Simulation summary

formula, symmetry, method, heat of formation [eV/atom], experiment
Lu2Au2In, P4/mbm, r²SCAN, -0.87, -
Na2Ba2In, P4/mbm, r²SCAN, -0.10, -
U2Co3Ge, P63/mmc, r²SCAN, -0.27, -
Sc2Ni3, I4/mmm, r²SCAN, -0.34, -
HfNi4P2, P42/mnm, r²SCAN, -0.80, -
Cu3ZnV4O14, P1, r2SCAN+U, -1.88, -
LiLa2FeO6, R-3, r²SCAN, -2.79, -
Rb2Hg(TeO3)2, C2/m, HSE, -1.10, -
MoAlGe, P3212, r²SCAN, -0.27, -
Al2CS, Pna21, r2SCAN+rVV10, -0.73, -
Li9SrAl3, C2/m, r²SCAN, -0.10, -
copper chromium diselenide, R3m, r²SCAN, -0.58, -
dithorium oxide phosphate, Cmce, r²SCAN, -3.29, -
KCuS, Pnma, r²SCAN, -0.87, -
ordered Mg0.5Hg0.5SnP2, I-4, r²SCAN, -0.21, -
La2Ga2Sn3, C2/m, r²SCAN, -0.60, -
Ag3SbTe4, C2/m, r2SCAN+rVV10, -0.07, -
SrCu5P2, Immm, r²SCAN, -0.36, -
Ba3TaO6, C2/m, r²SCAN, -2.92, -
Sr4MoO6, R-3c, r²SCAN, -2.78, -
epsilon-Cu15Si4, -, r²SCAN, -0.08, -
CsCl-type ScAg, -, r²SCAN, -0.27, formation enthalpy -52.5 kJ/mol
Hg2TeO4, C2/c, r2SCAN+rVV10, -0.77, -
Na3Mg2SbS6, C2/m, r²SCAN, -1.20, -
Sn5Te6, R-3m, r²SCAN, -0.25, -
RbPbIO6, P6322, HSE, -0.70, -
Pt2Mo-type MoNi2, -, r2SCAN+rVV10, -0.04, -
TbScS3, Pnma, r2SCAN+rVV10, -2.34, -
CuMg2CoN2, Pmmm, r²SCAN, -0.33, -
SrCl2·6H2O, P321, r2SCAN+rVV10, -1.35, "formation enthalpy -626.7 kcal/mol for SrCl2(H2O)6, or -1.294 eV/atom"
xenotime holmium phosphate, -, r2SCAN+rVV10, -3.38, "formation enthalpy -1972 kJ/mol (powder, 298.15 K, oxide-melt solution calorimetry)"
SmPtGa, Pnma, r²SCAN, -1.17, -